## LaOBiTe2(110) surface [P4/nmm], 4.2 Å thick layer
GGA-PBEsol results
remark: doubtful: the cells may differ in a second way, such as a distortion that only some of them made, so their differences needn't come from the stated change
E_vac − E_VBM: 4.75 eV

## In2Si2O7(110) surface [C2/m], 15.6 Å thick layer
GGA-PBEsol results
E_vac − E_VBM: 7.31 eV

## BVS4(100) surface [I-4], 5.1 Å thick layer
GGA-PBEsol results
E_vac − E_VBM: 5.88 eV

## ordered Sn0.5Si0.5O2(100) surface [P-42_1m], 6.8 Å thick layer
PBE+D3 results
E_vac − E_VBM: 7.77 eV

## ordered Sb2Se1.5Te1.5 [Cm], ultrathin sheet, 3-layer stack
PBE+D3(BJ) results
remark: doubtful
E_vac − E_VBM: 4.48 eV

## BiSbTe3 [R-3m], ultrathin sheet, 2-layer stack
PBE+D3(BJ) results
E_vac − E_VBM: 4.79 eV

## argutite (GeO2), (001) slab, 8.7 Å thick layer
GGA-PBE results
E_vac − E_VBM: 7.03 eV

## Al3P2As(100) surface [I-4m2], 9.9 Å thick layer
HSE06@PBE results
E_vac − E_VBM: 5.97 eV

## Zr3S4Se2 [C2/m], ultrathin sheet, 2-layer stack
DFT-LDA results
E_vac − E_VBM: 6.06 eV

## In3AlP4 [Cm], (010) surface, 8.3 Å film
GGA-PBE results
E_vac − E_VBM: 5.39 eV

## TiGeO4(100) surface [Pmn2_1], 8.7 Å thick layer
LDA+U results
E_vac − E_VBM: 6.49 eV

## CdTe, (10-10) slab, roughly 12 Å in thickness, outermost Te sites occupied by Se
PBE0@PBE results
E_vac − E_VBM: 6.38 eV

## HfS2, ultrathin sheet
HSEsol results
E_vac − E_VBM: 6.92 eV

## LiCuBr2 [P-4m2], ultrathin sheet, 1L
rSCAN results
E_vac − E_VBM: 5.71 eV

## GeSiO4 [Pc], (010) surface, 14.1 Å film
GGA-PBEsol results
E_vac − E_VBM: 7.97 eV

## Cd2ZnSTe2(010) surface [Cm], 6.6 Å thick layer
PBE0@PBE results
E_vac − E_VBM: 6.43 eV

## LuInAsCl, neutral missing chlorine atom in a sheet, periodic cell with 36 atoms
HSE06+D4 results
remark: doubtful
E_vac − E_VBM: 3.84 eV

## 3R-MoS2 [R3m], ultrathin sheet, 3-layer stack
r2SCAN+rVV10 results
remark: doubtful
E_vac − E_VBM: 5.52 eV
experimental value: MoS2 (2H monolayer, P63/mmc): ionisation energy = 6.02 eV (monolayer, UPS)

## SnSi2Ge3(100) surface [Pmn2_1], H-passivated thin film, t = 6.1 Å
HSE06 hybrid DFT results
E_vac − E_VBM: 5.09 eV

## PbS, (001) slab, roughly 12 Å in thickness, outermost Pb sites occupied by Cd
optB86b-vdW results
E_vac − E_VBM: 5.06 eV

## alpha-ThSiO4(110) surface, 10.1 Å thick layer
GGA-PBEsol results
E_vac − E_VBM: 7.06 eV

## BiAsO4 [I41/a], (001) surface, 5.8 Å film
LAK results
E_vac − E_VBM: 7.59 eV

## ordered Ge0.8Si0.2(001) surface [C2/m], H-passivated thin film, t = 16.5 Å
HSE06@PBE results
E_vac − E_VBM: 4.90 eV

## Si3CGe2(100) surface [I-4m2], H-passivated thin film, t = 5.5 Å
GGA-PBEsol results
E_vac − E_VBM: 4.14 eV